- ScAg2GaS4 [I-4], Hg substituting for Ga, 1 in 5: r2SCAN meta-GGA lattice constant a 5.761 Å, lattice constant c 11.15 Å, mean distance from the doped site to its 4 nearest neighbours 2.546 Å, change in volume per atom 1.246 %
- SnWMoS6, neutral S vacancy (next to 1 Mo and 2 Sn) in a sheet, 27-atom cell: vdW-DF2 (remark: doubtful) work function 5.47 eV
- GeSi8C3 [Pmm2]: AM05 density of states within about 0.4 eV of the Fermi level 0.122 states/eV per atom
- In4Ir5Fe [No. 123]: MACE-MPA-0 (machine-learned potential) energy of formation -0.02 eV per atom
- Rh2La5Ge [No. 69]: optB86b-vdW density of states within about 0.4 eV of the Fermi level 0.943 states/eV per atom
- Al4Ni2IrRu(11-20) slab [No. 166], film 8.3 angstroms in thickness: r2SCAN meta-GGA mean distance to the nearest neighbour 2.485 Å, distance between the film's outermost nuclei 6.444 Å, shortest distance between two atoms 2.422 Å
- Fe2CoGe [F-43m], Mo substituting for Co, 1 in 8: DFT (PBEsol) density of states within about 0.4 eV of the Fermi level 0.685 states/eV per atom, spin polarisation near the Fermi level -5.75 %, net spin moment of the cell 37.42 μB, largest spin moment on one atom 2.669 μB
- Al6Zn2Ni(10-10) slab [No. 189], film 17.9 angstroms in thickness: r²SCAN+rVV10 surface energy 1.10 J/m²
- In3N2P [No. 36], Ti_{In} center (site 3 of 3), substitution level 1/12: HSE06 hybrid DFT substitution energy -2.09 eV
- Hg2Cd4Se3Te3 [No. 6], neutral V_{Cd} center (next to 1 Se and 3 Te), cell size N_atoms = 24: HSE06 hybrid DFT theoretical widest gap near the Fermi level 0.723 eV, theoretical gap between filled and empty levels 0.000 eV
- LaHBr2 [No. 194], freestanding sheet, 1-layer: HSE06+D3 ionization potential 7.87 eV
- Be2MgP2(11-20) slab [No. 164], film 12.7 angstroms in thickness: HSE06 hybrid DFT theoretical smallest direct gap 1.676 eV
- RhRuMgSi [No. 216], Ge_{Si} center, substitution level 1/8: r2SCAN meta-GGA substitution energy 0.76 eV
- CoTiSi [No. 189], Ni_{Co} center, substitution level 1/9: SCAN+rVV10 (remark: doubtful: it includes the strain energy of another functional's geometry) substitution energy -0.21 eV
- UPtGa [P-62m]: SCAN+rVV10 (remark: doubtful: it includes the strain energy of another functional's geometry) energy of formation -0.72 eV per atom
- AuYSrSe3 [No. 63], Bi_{Se} center (6-fold site), substitution level 1/18: r2SCAN meta-GGA lattice constant a 4.167 Å, lattice constant b 14.03 Å, lattice constant c 10.72 Å, mean distance from the doped site to its 6 nearest neighbours 3.046 Å, change in volume per atom 2.262 %
- NiPt2Si4(11-20) slab [No. 166], film 7.5 angstroms in thickness: r2SCAN meta-GGA surface energy 1.39 J/m²
- CdAt2 [No. 166]: rVV10 hole mass (harmonic mean over directions) 0.644 m_e, shear modulus (Hill average) 8.49 GPa, Young's modulus (Hill average) 22.33 GPa, elastic constant C11 39.16 GPa, elastic constant C12 15.81 GPa
- Cs2SeTeS [No. 9]: MACE-MPA-0 (machine-learned potential) energy of formation -0.80 eV per atom
- InCuS2(100) slab [No. 62], film 19.2 angstroms in thickness: HSE03+SOC theoretical smallest direct gap 1.481 eV [lab value: bulk InCuS2 (I-42d): band gap 1.5 eV (optical absorption and thermoreflectance)]
- CuAu3Hf2, film, in (110) orientation,, thickness ~7 Å, Pd replacing the outermost Au atoms: r2SCAN meta-GGA work function 4.24 eV
- Ru4Rh3Ni [P-6m2], (11-20) surface, 4.0 Å film: r²SCAN+rVV10 density of states within about 0.2 eV of the Fermi level 1.083 states/eV per atom, spin polarisation near the Fermi level 4.27 %, largest spin moment on one atom 0.997 μB
- ordered Mg0.5Zn0.5O [No. 26], neutral V_{O} center (site 1 of 2), 32-site supercell, all Δμ = 0 relative to the elemental phases: DFT (PBEsol) defect formation energy 4.79 eV
- Al3Ir2La [No. 191], neutral Al_{i} center, 36-site supercell, all Δμ = 0 relative to the elemental phases: DFT (PBEsol) defect formation energy 2.37 eV